DFT results

formula; space group; system; measured; functional; remark; result
orthorhombic TiCaO3; Amm2; -; TiCaO3 (Pnma): volume 11.18 Å³/atom (298 K, diffraction); PET-OMat-S (machine-learned potential); -; V/N 12.0 A^3/atom
orthorhombic Mo3TiS4Se4; Pmm2; ε_biax = +1% in the (010) plane; -; GFN1-xTB (tight binding); doubtful: it relaxed to a cell whose proportions differ from the given one's by over 8%; V/N 19.1 A^3/atom
rhombohedral HfZrCN; R3m; -; -; r²SCAN; -; "DOS within ~0.2 eV of E_F 0.223 states/eV per atom; Fermi velocity averaged over the Fermi surface 8.963 10⁵ m/s"
CsCl-type YAu; -; -; -; PBEsol; -; "elastic tensor component C44 37.60 GPa; Poisson's ratio (Voigt–Reuss–Hill average) 0.348; longitudinal sound speed in the polycrystalline material 3.627 km s⁻¹; aggregate shear-wave velocity V_S 1.752 km s⁻¹; Debye characteristic temperature from elastic data 208.3 K"
monoclinic Ge4SSe2Te; Pm; uniaxial strain ε = -1.5% along [100]; -; r²SCAN+rVV10; -; "lattice parameter a 4.501 angstrom; unit-cell parameter b 3.868 angstrom; unit cell dimension c 11.09 angstrom; volumetric mass density 5.232 g/cm^3; mean distance to the closest neighbouring atom 2.524 angstrom; minimum first-shell distance around Se 2.547 angstrom"
hexagonal Ga2SeS; P-6m2; -; -; PBE+D3(BJ); -; V/N 22.9 A^3/atom
trigonal TiHfSi2C4; P3m1; ε_biax = +1.5% in the (0001) plane; -; vdW-DF-cx; -; calculated E_g^dir 1.060 eV
trigonal BeCl2; P-3m1; uniaxial strain ε = -1.6% along [1-100]; -; GW (G0W0@PBE); -; calculated E_g^dir 8.536 eV
tetragonal CuCo; P4/mmm; -; -; PET-OMat-S (machine-learned potential); -; ΔE vs. R-3m order 36.05 meV per atom
rhombohedral AlGa4P5; R3m; ε_biax = -0.75% in the (0001) plane; -; LDA; -; "lattice parameter a 3.794 angstrom; unit cell dimension c 46.98 angstrom; volumetric mass density 3.920 g/cm^3; mean distance to the closest neighbouring atom 2.329 angstrom; minimum first-shell distance around Ga 2.327 angstrom; longest Ga bond length in the first coordination shell 2.340 angstrom"
TeSe5; C2; -1.2% biaxial strain in the (001) plane; -; PBE+D3(BJ); -; "longest Te bond length in the first coordination shell 2.647 angstrom; (001) out-of-plane strain 0.757 %"
monoclinic Pt2WTaTe8; P2/m; -; -; LDA+SOC; -; DOS within ~0.4 eV of E_F 0.582 states/eV per atom
trigonal ZrSe2; P-3m1; -; -; r²SCAN+rVV10; -; V/N 25.7 A^3/atom
trigonal PbSi5C5Sn; P3m1; -; -; PBEsol; -; "volumetric mass density 5.258 g/cm^3; mean distance to the closest neighbouring atom 1.973 angstrom; lattice parameter a 3.163 angstrom; unit cell dimension c 19.19 angstrom; Pb-site bond length averaged over the 4 nearest neighbours 3.070 angstrom"
rhombohedral Ti2SrBaO6; R3m; ε_biax = +1.5% in the (0001) plane; Ba0.5Sr0.5TiO3 (alloy, Pm-3m): optical gap 3.05 eV (film, spin-coated at 5500 rpm on Si(100), annealed 850 C, reflectance Tauc plot); PBE0; -; calculated electronic band gap 4.38 eV
MnFe3; C2/m; +4.5% uniaxial strain along [001]; -; PBE; -; "longest Fe bond length in the first coordination shell 2.583 angstrom; average lateral strain -0.518 %"
Sr2GaSbO6; Fm-3m; +1% biaxial strain in the (110) plane; unstrained Sr2GaSbO6 (I4/m): band gap 3.52 eV (powder, 295 K, diffuse reflectance); PBEsol; -; calculated electronic band gap 0.89 eV
monoclinic Cd4Se3Te; Cm; -; -; r²SCAN; -; electron effective mass m* 0.09 m₀
Al2AsSb; Pmn21; -; -; PBEsol; -; "lattice parameter a 4.191 angstrom; unit-cell parameter b 8.399 angstrom; unit cell dimension c 5.896 angstrom; volumetric mass density 4.011 g/cm^3; mean distance to the closest neighbouring atom 2.510 angstrom; minimum first-shell distance around Sb 2.636 angstrom"
monoclinic Ga2In4Sb3As3; Cm; -; -; PBEsol; -; Sb-site bond length averaged over the 4 nearest neighbours 2.737 angstrom
trigonal PtCs2C2; P-3m1; ε_biax = -1.5% in the (10-10) plane; -; PBE; -; electron effective mass m* 0.31 m₀
monoclinic Ta2O5; Cm; sheared by +3% between the [100] and [010] axes; unstrained Ta2O5 (Amm2): band gap 4.0 eV (powder, diffuse reflectance); HSE06; -; calculated E_g^dir 4.644 eV
trigonal NiAuSb2; P-3m1; -; -; PBE; -; E_form -0.17 eV/atom
rhombohedral SbAs; R3m; sheared by +3% between the [11-20] and [0001] axes; -; PBEsol; without LO-TO splitting; highest optical phonon frequency at Γ 170 cm⁻¹